DFT results

When tetragonal HNNi$_2$ (P$\bar{4}$m2) (P = 8 GPa) is calculated with PBEsol (remark: doubtful), the density of states N(E) averaged over approximately E$_F$ ± 0.2 eV is 0.219 states/eV per atom.

When hexagonal Hf$_2$YZr (P$\bar{6}$m2) is calculated with PBEsol, the density of states N(E) averaged over approximately E$_F$ ± 0.2 eV is 0.916 states/eV per atom, the Fermi velocity averaged over the Fermi surface is 2.670 10⁵ m/s, the G$_{Hill}$ is 47.96 GPa, the Young's modulus E in the Hill approximation is 121.2 GPa, the elastic modulus C$_{11}$ is 151.6 GPa and the elastic modulus C$_{12}$ is 50.08 GPa.

When cubic Ni (nickel) (Fm$\bar{3}$m) (shear strain of +1.5% between the [110] and [001] directions) is calculated with PBE, the density of states N(E) averaged over approximately E$_F$ ± 0.2 eV is 1.694 states/eV per atom, the Fermi velocity averaged over the Fermi surface is 2.751 10⁵ m/s, the spin polarisation in the vicinity of the Fermi level is -79.55 %, the largest atomic spin magnetic moment is 0.627 μ_B, the ΔE vs. the undeformed cell is 1.004 meV atom⁻¹ and the shear stress is 1.979 GPa. Experimentally, unstrained Ni (Fm-3m) has an ordered moment of 0.6 μB (for Ni, reduced to saturation at 0 K).

We ran PBE on millerite (nickel(II) sulfide) (biaxial ε$_∥$ = +2%, (0001) plane) and found that its density of states N(E) averaged over approximately E$_F$ ± 0.2 eV is 0.491 states/eV per atom.